First-principles data

[r²SCAN] TiSb12O20 in No. 197: cell volume per atom = 15 Å³ per atom
[r²SCAN] HfTiZnN in No. 63: cell volume per atom = 14 Å³ per atom
[r²SCAN+U] rutile-type manganese(II) fluoride: cell volume per atom = 13 Å³ per atom [lab value: volume = 13.10 Å³/atom (diffraction)]
[r²SCAN] Ba3Nb5O15 in P4/mbm: cell volume per atom = 14 Å³ per atom
[r²SCAN] V9O22 in P21/m: cell volume per atom = 12 Å³ per atom
[r²SCAN+rVV10] SbTeBr in No. 62: cell volume per atom = 33 Å³ per atom
[r²SCAN+rVV10] Sn5Te6 in No. 166: cell volume per atom = 32 Å³ per atom
[r²SCAN+rVV10] tellurium hexafluoride in No. 62: cell volume per atom = 14 Å³ per atom
[HSEsol] Y2MnFeO6 in No. 14: cell volume per atom = 11 Å³ per atom
[r²SCAN] molybdenum diphosphide in No. 36: cell volume per atom = 15 Å³ per atom
[r²SCAN] ScAl2CON in R-3m: cell volume per atom = 11 Å³ per atom
[r²SCAN] Mn2Pd3 in No. 65: cell volume per atom = 15 Å³ per atom
[r²SCAN] Ti5S8 in No. 12: cell volume per atom = 18 Å³ per atom
[r²SCAN+U] SrCoF5 in P21/c: cell volume per atom = 13 Å³ per atom
[r²SCAN+rVV10] Ag3HfTe4 in P-43m: cell volume per atom = 32 Å³ per atom
[r²SCAN] InSbO4·H2O in P-1: cell volume per atom = 12 Å³ per atom
[HSEsol] Mg2CdTeSe2 in No. 36: cell volume per atom = 29 Å³ per atom
[HSE06] ordered ZnSe0.75S0.25 in No. 215: cell volume per atom = 22 Å³ per atom
[r²SCAN] HfSn2 in No. 180: cell volume per atom = 22 Å³ per atom
[r²SCAN] C36 NbZn2: cell volume per atom = 15 Å³ per atom [lab value: volume = 15.02 Å³/atom (diffraction)]
[r²SCAN+rVV10] Rb2Pb2Te3 in No. 15: cell volume per atom = 40 Å³ per atom
[r²SCAN] Sc3CrC4 in No. 71: cell volume per atom = 12 Å³ per atom
[r²SCAN+rVV10] Sc4C3 in No. 220: cell volume per atom = 13 Å³ per atom
[HSE06] Lu2MnTiO6 in No. 14: cell volume per atom = 11 Å³ per atom